Task: estimate the PBEsol result for Ba2TaSnO6 (barium tantalum tin oxide) (space group P4/mmm).
Answer: density of states within about 0.2 eV of the Fermi level 0.104 states/eV per atom

Task: estimate the PBEsol result for Hf6NiGa2 (space group P-62m).
Answer: formation energy -0.4 eV/atom

Q: What does TM give for A15 V3Pt (uniaxial [110] strain of -1.5%)?
A: The computed band gap is 0.0 eV.
Measurements on unstrained V3Pt (A15, Pm-3n) find a band gap of 0 eV (a metal, no gap).

Q: What does LDA+U give for RhInO4 (rhodium indium oxide) (space group P2_1/c)?
A: The computed band gap is 0.0 eV.

Q: What does PET-OMat-S (machine-learned potential) give for Ca2La4Pb2ON (space group I4/mmm)?
A: The shear modulus (Hill average) is 34.98 GPa, the Young's modulus (Hill average) is 87.64 GPa, the elastic constant C11 is 93.41 GPa, the elastic constant C12 is 50.84 GPa, the elastic constant C13 is 37.35 GPa and the elastic constant C33 is 94.72 GPa.

Q: What does MS-PBEl give for Mg2ZnO3 (space group Immm)?
A: The volume is 11 Å³/atom.

Task: estimate the r²SCAN result for BaSrMgB2S6 (space group Cm) ((100) plane strained biaxially by +2%).
Answer: longest distance from B to its first shell of neighbours 1.838 Å and strain normal to the (100) plane -1.252 %

Q: What does r²SCAN give for In4Ga3Sb7 (indium gallium antimonide) (space group R3m)?
A: The lowest optical phonon at the zone centre (negative if imaginary) is 22.19 cm⁻¹, the mean lattice thermal conductivity at 300 K is 10.63 W/(m K), the lattice thermal conductivity across the c axis at 300 K is 11.60 W/(m K), the lattice thermal conductivity along the c axis at 300 K is 8.669 W/(m K) and the mean lattice thermal conductivity at 300 K with a single isotope of each element is 10.72 W/(m K).

Q: What does vdW-DF3-opt2 give for HfPt2Se6 (hafnium platinum selenide) (space group R-3)?
A: The formation energy is -0.6 eV/atom.

Q: What does PET-OMat-S (machine-learned potential) give for Cs6H4IBr (space group C2/m)?
A: The formation energy is -0.7 eV/atom.

Task: estimate the SevenNet-l3i5 (machine-learned potential) result for HfZr2C3 (hafnium zirconium carbide) (space group P3m1) ((0001) plane strained biaxially by +0.8%) (remark: without LO-TO splitting).
Answer: highest zone-center phonon frequency 569 cm-1

Task: estimate the PBEsol result for MoZr2C3 (molybdenum zirconium carbide) (space group P3m1).
Answer: lowest optical phonon at the zone centre (negative if imaginary) 66.81 cm⁻¹

Q: What does EAM (force field) give for Ti3W2 intermetallic (space group R-3m)?
A: The volume is 17 Å³/atom.

Q: What does LDA give for lead disulfide (space group P6_3mc)?
A: The density of states within about 0.2 eV of the Fermi level is 0.143 states/eV per atom.

Task: estimate the PBEsol result for YZr2N3 (yttrium zirconium nitride) (space group I4/mmm) ((001) plane strained biaxially by +1%).
Answer: density of states within about 0.2 eV of the Fermi level 0.273 states/eV per atom, energy relative to the unstrained cell 4.128 meV/atom and mean in-plane stress, positive in tension 5.168 GPa

Q: What does r²SCAN+D3(BJ) give for elemental sulfur (space group Cmme)?
A: The volume is 24 Å³/atom.
Experimentally, S (Fddd) has a volume of 25.76 Å³/atom (298 K, diffraction).

Task: estimate the PET-OMat-S (machine-learned potential) result for tantalum(III) nitride (space group P-62m) (remark: without LO-TO splitting).
Answer: highest zone-center phonon frequency 662 cm-1

Task: estimate the HSE06 result for AgGaTeS (space group I2_12_12_1).
Answer: computed band gap 1.5 eV

Q: What does r²SCAN give for SrAu2 (space group Fd-3m) (on the lattice of SrPd2)?
A: The electron-phonon coupling constant λ is 0.479 and the electrons' mean free path at 300 K is 5.543 nm.

Task: estimate the r²SCAN result for 3C-carborundum ([110], [001] shear strain component = +0.75%).
Answer: energy relative to the unstrained cell 0.475 meV/atom and shear stress 1.974 GPa

Task: estimate the r²SCAN result for HP-bismuth sesquioxide ((10-10) plane strained biaxially by -0.8%).
Answer: lowest optical phonon at the zone centre (negative if imaginary) 26.08 cm⁻¹, mean electronic relative permittivity 6.476 and long-wavelength refractive index (mean over directions) 2.545
As measured, unstrained Bi2O3 (P21/c) has a refractive index of 2.48 (at 580 nm).

Q: What does Stillinger-Weber (force field) give for HgZn3Se2Te2 (space group P3m1) (uniaxial [11-20] strain of +1.5%)?
A: The lowest optical phonon at the zone centre (negative if imaginary) is 35.00 cm⁻¹.

Q: What does r²SCAN give for AgCuSb (silver copper antimonide) (space group F-43m) ((001) plane strained biaxially by -3%) (remark: without LO-TO splitting)?
A: The highest zone-center phonon frequency is 188 cm-1.

Task: estimate the r²SCAN+rVV10 result for Ba2OsBiO6 (space group R-3) (at 6 GPa) (remark: not the ground state).
Answer: largest spin moment on one atom 1.596 μB

Task: estimate the r²SCAN+D3(BJ) result for GeSi5C6 (space group P-4m2).
Answer: volume 10 Å³/atom

Task: estimate the LDA result for HgZn4Te5 (mercury zinc telluride) (space group P3m1).
Answer: mean electron effective mass 0.06 m_e

Q: What does SevenNet-0 (machine-learned potential) give for ditantalum pentoxide (space group Cmmm) ((100) plane strained biaxially by +1.2%)?
A: The volume is 14 Å³/atom.
Experimentally, unstrained Ta2O5 (Pmmm) has a volume of 12.73 Å³/atom (diffraction).

Q: What does HSE12s give for Mg3SnS4 (space group P4/mmm) (remark: without LO-TO splitting)?
A: The highest zone-center phonon frequency is 321 cm-1.

Q: What does r²SCAN give for KIrS2 (potassium iridium sulfide) (space group R3m) (uniaxial [0001] strain of +3%)?
A: The volume is 21 Å³/atom.

Task: estimate the PBEsol result for MgHgSi2P4 (space group I-4).
Answer: static dielectric constant 14

Task: estimate the HSE06 result for CsZnInBr4Cl2 (space group C2).
Answer: mean distance from Cl to its 2 nearest neighbours 2.513 Å and mean distance from Br to its 2 nearest neighbours 2.663 Å

Q: What does LDA give for barium gallate (space group P6_322)?
A: The mean electron effective mass is 0.36 m_e.